Computed values

C6H6S6 [P21/c]
functional: r2SCAN+D4
volume: 13.4 A^3/atom
experiment: volume 14.51 Å³/atom (293 K, diffraction)